{"compound": "intermetallic Ti₃Ru₂Cu", "space_group": "P4/mmm", "method": "r²SCAN", "electronic density of states near the Fermi level (within about 0.4 eV) [states/eV per atom]": 0.635}
{"compound": "Ti2Fe", "space_group": "I4/mmm", "system": "(110) surface, 8.3 Å film", "method": "GGA-PBEsol", "work function Φ [eV]": 4.16}
{"compound": "Cr₂Se₂ClI", "space_group": "Pmm2", "system": "freestanding sheet, 2 layers", "method": "HSEsol", "remark": "doubtful", "CBM depth below vacuum [eV]": 6.31}
{"compound": "intermetallic Zr₄RhCo", "space_group": "I422", "system": "neutral boron interstitial (Bᵢ), 24-atom cell", "method": "r²SCAN+SOC", "electronic density of states near the Fermi level (within about 0.4 eV) [states/eV per atom]": 0.996}
{"compound": "Pt2PdTe6", "space_group": "P-31m", "system": "(11-20) surface, 10.5 Å film", "method": "HSE", "electronic density of states near the Fermi level (within about 0.2 eV) [states/eV per atom]": 0.327}
{"compound": "intermetallic Mn₆FeCo₅", "space_group": "Immm", "method": "GGA-PBEsol", "remark": "without LO-TO splitting", "highest-frequency Γ mode without LO–TO splitting [cm-1]": 312}
{"compound": "actinium gallium fluoride AcGaF₆", "space_group": "R3̄m", "system": "(112̄0) surface plane, 10.7 Å film", "method": "HSE", "theoretical minimum direct band gap [eV]": 8.375}
{"compound": "palladium thallium fluoride PdTl₂F₆", "space_group": "P3̄m1", "system": "(101̄1) surface plane, 10.4 Å film", "method": "HLE16", "CBM depth below vacuum [eV]": 7.72}
{"compound": "indium copper gallium oxide InCuGa₂O₄", "space_group": "C2/m", "system": "neutral copper vacancy defect (Vac_Cu), 32-atom cell", "method": "GGA-PBEsol", "electronic density of states near the Fermi level (within about 0.4 eV) [states/eV per atom]": 0.125}
{"compound": "intermetallic Ir₂Co₃Ag", "space_group": "P3m1", "system": "(112̄0) surface plane, 8.0 Å film", "method": "HSE", "net spin moment [μ_B/atom]": 1.19}
{"compound": "zirconium lead oxide ZrPbO₄", "space_group": "I4₁/a", "system": "(110) surface plane, 7.4 Å film", "method": "r²SCAN", "valence band maximum below the vacuum level [eV]": 6.51}
{"compound": "Hf3Zr2S4Se6", "system": "Bi substituting for Hf (next to 6 Se) in a sheet, 1 in 6", "method": "TASK", "remark": "doubtful: the moment doesn't fit the electron count, so bands are partly filled on this k-mesh", "net magnetic moment of the simulation cell (spin only) [μ_B]": 0.667, "largest single-site spin moment (m_max) [μ_B]": 0.095}
{"compound": "barium yttrium silver selenide BaYAgSe₃", "space_group": "Cmcm", "system": "(110) surface plane, 4.0 Å film", "method": "HSE", "theoretical bandgap energy [eV]": 1.95}
{"compound": "vanadium molybdenum arsenide VMoAs₄", "space_group": "Cm", "system": "(010) surface plane, 9.8 Å film", "method": "optB86b-vdW", "electronic density of states near the Fermi level (within about 0.2 eV) [states/eV per atom]": 0.514}
{"compound": "intermetallic Mg₆Rh₂Pt", "space_group": "P3̄m1", "system": "zinc-on-platinum substitution (Zn_Pt), 1 in 4", "method": "r²SCAN+SOC", "remark": "doubtful: it includes the strain energy of another functional's geometry", "ΔE_sub [eV]": 1.91}
{"compound": "barium lanthanum titanium oxide Ba₃LaTi₄O₁₂", "space_group": "P4/mmm", "system": "hafnium-on-barium substitution (Hf_Ba) (site 2 of 3), 1 in 6", "method": "OFR2", "electronic density of states near the Fermi level (within about 0.4 eV) [states/eV per atom]": 0.342}
{"compound": "intermetallic Ti₂Ru₃IrAl₂", "space_group": "P4/mmm", "system": "neutral ruthenium-on-titanium antisite defect (Ru_Ti), 32-atom cell", "method": "LDA", "electronic density of states near the Fermi level (within about 0.4 eV) [states/eV per atom]": 0.399}
{"compound": "MoWSTe₃", "space_group": "P2₁/m", "system": "freestanding sheet, 2 layers", "method": "r²SCAN+rVV10", "optical absorption of the free-standing film at λ = 589 nm [%]": 20.78, "optical absorption of the free-standing film at λ = 193 nm [%]": 18.41}
{"compound": "intermetallic CoPtNi₂Al₂", "space_group": "P4mm", "system": "(110) surface plane, 6.0 Å film", "method": "r²SCAN", "remark": "doubtful", "surface energy per unit area [J/m^2]": 1.82}
{"compound": "body-centered cubic sodium", "system": "zirconium on a lattice site (Zr_Na), 1 in 32", "method": "r²SCAN", "remark": "doubtful", "ΔE_sub [eV]": 3.36}
{"compound": "yttrium gallium oxide YGaO₃", "space_group": "C2/c", "system": "nitrogen-on-oxygen substitution (N_O) (site 1 of 3), 1 in 24", "method": "HSE", "cell length a [Å]": 10.18, "b [Å]": 9.538, "unit-cell parameter c [Å]": 5.635, "average nearest-neighbor distance at the doped site [Å]": 1.881, "volumetric strain based on volume per atom [%]": 0.516}
{"compound": "iron cobalt sulfide FeCo₂S₄", "space_group": "I4₁/amd", "system": "neutral sulfur vacancy defect (Vac_S), 28-atom cell, from the pure elements", "method": "PET-OMat-S (machine-learned potential)", "formation energy E_f [eV]": 2.35}
{"compound": "BaSF", "space_group": "C2/m", "measured": "band gap 2.7 eV (optical reflectance)", "method": "GLLB-SC", "theoretical bandgap energy [eV]": 4.41}
{"compound": "Zn₆Se₅Te", "space_group": "P31m", "system": "(101̄0) surface plane, 6.0 Å film", "method": "GGA-PBEsol", "CBM depth below vacuum [eV]": 3.49}
{"compound": "cadmium manganese bromide CdMn₂Br₆", "system": "freestanding sheet", "method": "r²SCAN", "CBM depth below vacuum [eV]": 3.80}
{"compound": "W₂Si₃Ge", "space_group": "Amm2", "method": "LAK", "electronic density of states near the Fermi level (within about 0.4 eV) [states/eV per atom]": 0.307}
{"compound": "intermetallic Mn₆FePt", "space_group": "P4/mmm", "system": "chromium-on-manganese substitution (Cr_Mn) (next to 2 Fe, 8 Mn and 2 Pt), 1 in 24", "method": "GGA-PBEsol", "remark": "doubtful: the cells may be in different spin or electronic states, so their differences needn't come from the stated change", "cell length a [Å]": 3.578, "unit-cell parameter c [Å]": 7.100, "avg. dopant–NN distance (12 neighbors) [Å]": 2.532, "volumetric strain based on volume per atom [%]": 0.389}
{"compound": "Ge₂Bi₂Te₅", "space_group": "R3m", "method": "HSE", "theoretical max. energy gap near E_F [eV]": 0.448, "theoretical HOMO-LUMO gap [eV]": 0.448}
{"compound": "gallium aluminum nitride GaAl₂N₃", "space_group": "Cc", "system": "(010) surface plane, 14.1 Å film", "method": "rev-vdW-DF2", "CBM depth below vacuum [eV]": 3.42}
{"compound": "intermetallic MnGa₆", "space_group": "Cmcm", "system": "neutral gallium vacancy defect (Vac_Ga) (site 2 of 3), 28-atom cell", "method": "GGA-PBEsol", "electronic density of states near the Fermi level (within about 0.4 eV) [states/eV per atom]": 0.455, "spin polarization ratio near the Fermi energy [%]": -1.04, "net magnetic moment of the simulation cell (spin only) [μ_B]": 0.236, "largest single-site spin moment (m_max) [μ_B]": 1.156}
{"compound": "Sr₄OCl₆ (strontium oxychloride)", "space_group": "P6₃mc", "system": "lead-on-strontium substitution (Pb_Sr) (10-fold site), 1 in 16", "method": "GGA-PBEsol", "theoretical max. energy gap near E_F [eV]": 3.996, "theoretical HOMO-LUMO gap [eV]": 3.996}
{"compound": "Ba2AuSe", "space_group": "Pmmn", "system": "(010) surface, 13.1 Å film", "method": "GGA-PBEsol", "electronic density of states near the Fermi level (within about 0.2 eV) [states/eV per atom]": 0.672}